Calculated properties

crystal & symmetry & case & method & remark & result & experiment \\
\hline
Cd2SSe & No. 160 & ε_biax = +1% in the (0001) plane & WC & - & reciprocal of the direction-averaged inverse hole effective mass 0.186 m0 & - \\
trigonal Se & P3221 & -2.4% biaxial strain in the (0001) plane & optB88-vdW & - & V/N 26.0 Å³/atom & unstrained Se (P3121): volume 26.10 Å³/atom (diffraction) \\
Cr2ZnSe4 & No. 227 & - & HSEsol & - & magnetic moment per atom 0.86 μB per atom & saturation moment per atom 0.8571 μB (spinel, 2 K, magnetisation) \\
WS2 & P63/mmc & +2.4% biaxial strain in the (0001) plane & PBE+D3(BJ) & - & V/N 18.1 Å³/atom & unstrained WS2 (P63/mmc): volume 17.68 Å³/atom (diffraction) \\
Ag3Co & No. 47 & - & MACE-MPA-0 (machine-learned potential) & - & K0 99 GPa & - \\
In5RhGd & No. 123 & - & DFT (PBEsol) & - & magnetic moment per atom 0.98 μB per atom & - \\
Ge2SSe & No. 11 & uniaxially strained by -2.4% along [100], zero transverse strain & DFT (PBEsol) & - & reciprocal of the direction-averaged inverse hole effective mass 0.375 m0 & - \\
Ca2Mg2HfScGe4 & Amm2 & - & PET-MAD-S 1.6 (machine-learned potential) & - & V/N 21.0 Å³/atom & - \\
Ba3TaHf2O9 & P4/mmm & - & SevenNet-l3i5 (machine-learned potential) & - & K0 162 GPa & - \\
tetragonal BaTiO3 & P4mm & at 5 GPa & MS2 & - & conduction-band effective mass 0.64 m0 & BaTiO3 (P4mm): electron mass 6.5 m_e (n-type) \\
YGa2AlN4 & Pm & +0.8% biaxial strain in the (001) plane & DFT (PBEsol) & - & a-axis lattice constant 5.241 angstrom; b-axis length 3.332 angstrom; lattice parameter c 5.816 angstrom; D_calc 5.092 g/cm³; mean nearest-neighbour (NN) spacing 1.948 angstrom; smallest first-neighbour distance of yttrium 2.141 angstrom & - \\
TaHf2AlO8 & No. 82 & - & DFT (r2SCAN) & doubtful & reciprocal of the direction-averaged inverse hole effective mass 2.009 m0 & - \\